DFT results

r²SCAN run on Au2Cr3V3 [R32, rhombohedral], 1/1 superlattice finished: theoretical band gap = 0.00 eV
PBEsol run on AlWMoNb [P4/mmm, tetragonal], 1/1 superlattice finished: volume = 15.7 Å³/atom
TASK run on wurtzite-derived Zn2SbN3 finished: hole mass (harmonic mean over directions) = 0.515 m_e
PET-OMAD-S (machine-learned potential) run on IrSiP [Pmn21] finished: formation energy = -0.66 eV/atom
PBEsol run on ordered Mg2Zn0.5Hg0.5As2 [P3m1, trigonal], 2/2 superlattice finished: formation energy = -0.40 eV/atom
r²SCAN run on InS [Pnnm, orthorhombic] finished: lattice constant a = 4.709 Å, lattice constant b = 10.65 Å, lattice constant c = 3.962 Å, density = 4.909 g/cm³, mean distance to the nearest neighbour = 2.524 Å, mean distance from S to its 3 nearest neighbours = 2.547 Å [experiment: a = 4.451, b = 10.65, c = 3.946 Å (orthorhombic, single crystal, 275 K, single-crystal X-ray diffraction, on the paper's own axes), density = 5.18 g/cm³]
PET-MAD-S 1.6 (machine-learned potential) run on MgHfZr [P2/m], 1 + 1 superlattice finished: shear modulus (Hill average) = 28.46 GPa, Young's modulus (Hill average) = 74.36 GPa, Poisson's ratio (Hill average) = 0.306, longitudinal speed of sound in a polycrystal = 3.801 km/s, transverse speed of sound in a polycrystal = 2.008 km/s, elastic Debye temperature = 234.8 K
PBEsol run on SrMg2AsP [Cmme], 2 + 2 superlattice finished: formation energy = -0.84 eV/atom
r²SCAN run on Sc2SiSe [Cmcm, orthorhombic] finished: volume = 19.2 Å³/atom
PBEsol run on AgPtIr2Mo4 [Pmm2, orthorhombic] finished: formation energy = -0.14 eV/atom
r²SCAN run on ZnRuY2C [P4/mmm, tetragonal] finished: volume = 19.0 Å³/atom
PET-OMat-S (machine-learned potential) run on Fe2MnSi [P4/mmm, tetragonal] finished: volume = 11.5 Å³/atom [experiment: Fe2MnSi (Fm-3m): volume = 10.92 Å³/atom (diffraction)]
PET-OMAD-S (machine-learned potential) run on Ba2CaMgPb2 [Pmc21], 1 + 1 superlattice finished: bulk modulus = 25 GPa
LDA run on SnO [Pmn21, orthorhombic] finished: hole mass (harmonic mean over directions) = 0.762 m_e
r²SCAN run on InKO2 [P63/mmc, hexagonal] finished: formation energy = -1.84 eV/atom
r²SCAN run on Ga2AlIr2La2 [Cm, monoclinic] finished: volume = 20.8 Å³/atom